Simulation summary

With DFT (PBE), we obtain for a neutral Al vacancy (next to 3 N) in GaAlNP (P3m1) (36-atom cell) (remark: doubtful: the moment doesn't fit the electron count, so bands are partly filled on this k-mesh) a net spin moment of the cell of 0.750 μB and a largest spin moment on one atom of 0.151 μB.

Calculations on a neutral vacant boron site (Va_B) in YB6 (Pm-3m) (28-atom supercell, B-rich conditions) with WC (remark: doubtful: it includes the strain energy of another functional's geometry) yield a formation energy of 2.66 eV.

Calculations on Co2Ni2GeSi3 (Pm) with PET-OMat-S (machine-learned potential) yield a shear modulus (Hill average) of 68.94 GPa, a Young's modulus (Hill average) of 182.0 GPa, a highest zone-centre vibration of the computed cell of 405.3 cm⁻¹, a Poisson's ratio (Hill average) of 0.320, a longitudinal speed of sound in a polycrystal of 6.274 km/s and a transverse speed of sound in a polycrystal of 3.229 km/s.

With DFT (PBE), we obtain for a freestanding sheet of InS (P6_3/mmc) (4 layers thick) an electron affinity of 4.56 eV.

Calculations on rhombohedral GeSe with hybrid DFT (HSE06) yield a calculated widest gap near the Fermi level of 0.347 eV and a calculated gap between filled and empty levels of 0.347 eV. When GeSe (orthorhombic, Pnma) is measured, the band gap is 1.14 eV (single crystal).

With DFT (PBE), we obtain for Fe3Co2Pt (P2/m) a formation energy of -0.07 eV/atom.

With DFT (PBEsol), we obtain for the Ag2HgSiTe4(1 0 0) surface (I-42m) (6.3 Å thick film) a surface energy of 0.37 J/m2.

With DFT (PBE), we obtain for the Pd5Ni(10-10) surface (P-3m1) (7.2 Å thick film) a density of states within about 0.2 eV of the Fermi level of 1.845 states/eV per atom, a spin polarisation near the Fermi level of -45.54 % and a largest spin moment on one atom of 0.962 μB.

Calculations on the (11-20) surface of AgCuCl2 (P3m1) (3.9 Å film) with SevenNet-0 (machine-learned potential) yield a surface energy of 0.06 J/m2.

Calculations on gallium on the silicon site (Ga_Si) (site 5 of 5) in SnSi5C6 (P3m1) (1/20 substitution) with DFT (PBEsol) yield a lattice constant a of 3.158 Å, a lattice constant c of 15.65 Å, a mean distance from the doped site to its 4 nearest neighbours of 2.014 Å and a change in volume per atom of 0.529 %.

With PET-MAD-S 1.6+D3(BJ) (machine-learned potential), we obtain for a freestanding sheet of Be2PI (R3m) (thickness 1 layer) a formation energy of -0.29 eV/atom.

Calculations on a freestanding sheet of TiSnS2Te2 with PW91 (remark: doubtful) yield a work function of 5.51 eV.